Computed values

With HSE, we obtain for Na2MnSn3O8 in R3m a volume per atom of 14.2 A^3/atom.
With r²SCAN, we obtain for Mg₂P₂Zn in #156 a volume per atom of 18.3 A^3/atom.
With r²SCAN+U, we obtain for Co3TeO6 in C2/c a maximum on-site magnetic moment of 2.59 Bohr magnetons, a magnetisation μ_0M of 0.00 T and an energetic preference for ferromagnetism over the lowest-lying alternative ordering of -10 meV per magnetic atom. Measurements on Co3TeO6 (R3) find an ordered moment of 2.87 μB (for Co, 1.5 K, neutron powder diffraction).
With HSE, we obtain for IrO₅Sr₂ in #33 a computed electronic band gap of 2.13 eV.
Calculations on Mg4PdPt in I422 with r²SCAN yield a bulk modulus B of 72 GPa.
Calculations on B3 beryllium sulfide with r²SCAN+rVV10 yield a shear elastic modulus of 70 GPa and an elastic modulus of 170 GPa.
Calculations on Ga2AlN3 in Cmc21 with AFQMC on cohesion (against r²SCAN) yield an auxiliary-field quantum Monte Carlo correction to the cohesive energy of 0.09 eV per atom.
Calculations on Ti2NiSi2 in C2/m with r²SCAN+DMFT at 600 K with a fixed double counting yield a smaller of the magnetic-ion shares of the valence and conduction band edge states in DMFT, taken as 0 when no gap exists or a wide band sets it of 0.00 %.
Calculations on the (0001) surface of Al4C2SeS in R3m with r²SCAN yield a specific surface energy of 0.03 J m⁻².
Calculations on H₇Sc₄ in #215 with r²SCAN (remark: the crystal is unstable) yield a ΔE for H₂ release of 2.21 eV per molecule.
Calculations on N₃ScTi₂ in #71 with r²SCAN yield a volume per atom of 10.0 A^3/atom.
Calculations on a (0 0 1)-oriented surface of HgMoO₄ (mercury(II) molybdate) in #88 with r²SCAN yield a specific surface energy of 0.42 J m⁻².